Computed values

Q: What does DFT-PBE give for tetragonal Ga5PAs4 (I-4) (+1.5% biaxial strain in the (001) plane)?
A: The strain energy per atom is 3.470 meV per atom and the average in-plane stress (σ_xx + σ_yy)/2 (tensile > 0) is 1.584 GPa.

Q: What does MACE-MPA-0 (machine-learned potential) give for orthorhombic AlLu2LaO6 (Pmn2_1)?
A: The incompressibility is 123 GPa.

Task: estimate the DFT-PBE result for monoclinic tungsten diphosphide (+1.6% uniaxial strain along [010]).
Answer: density of states N(E) averaged over approximately E_F ± 0.2 eV 0.293 states/eV per atom

In experiments on MgO (rock salt, Fm-3m) at ambient pressure, the band gap is 7.7 eV.
Task: estimate the DFT-PBEsol result for cubic MgO (magnesia) (Fm-3m) (at 20 GPa).
Answer: theoretical smallest direct gap 5.689 eV

Task: estimate the DFT (LDA) result for orthorhombic ZnCd3Te2Se2 (Cmm2) (+0.75% uniaxial strain along [010]).
Answer: longest Cd–X distance (X = first-shell neighbor) 2.757 Å and strain averaged over the two transverse directions -0.267 %

As measured, CuFe2O4 (Fd-3m) has a density of 5.42 g/cm³ (cubic spinel, 298 K, X-ray density) and a = 8.37 Å (cubic, quenched from above 760 C).
Q: What does DFT-PBEsol give for cubic CuFe2O4 (copper(II) ferrite) (Fd-3m)?
A: The theoretical density is 6.083 g/cm³, the ⟨d_NN⟩ is 1.914 Å, the unit-cell edge length a is 8.054 Å and the average Fe-site bond length (6 nearest neighbors) is 1.910 Å.

Task: estimate the DFT-PBE result for SrCdF4 (R-3m) (remark: doubtful).
Answer: harmonic average of the effective mass of holes over crystal directions 4.264 m0

Q: What does PBE+D3(BJ) give for trigonal PdS2 (palladium disulfide) (P-3m1)?
A: The density of states N(E) averaged over approximately E_F ± 0.2 eV is 0.328 states/eV per atom, the avg. Fermi velocity v_F is 4.256 10⁵ m/s and the relative energy vs. the Pbca polymorph is 57.24 meV per atom.

Q: What does DFT-r2SCAN give for cubic Ga3Y (Pm-3m) (remark: doubtful)?
A: The avg. Fermi velocity v_F is 7.992 10⁵ m/s.

Q: What does DFT (LDA) give for orthorhombic In5Y3N8 (Cmm2) (+2.4% biaxial strain in the (001) plane)?
A: The average in-plane stress (σ_xx + σ_yy)/2 (tensile > 0) is 8.444 GPa.

Task: estimate the PET-OMAD-S (machine-learned potential) result for hexagonal Al2ScP3 (P-6m2).
Answer: ΔE_f -0.71 eV/atom

Experimentally, PbHfO3 (perovskite, Pbam) has a band gap of 3.4 eV (optical measurement).
Q: What does LDA (VWN) give for cubic lead hafnium oxide (Pm-3m)?
A: The theoretical band gap is 2.37 eV.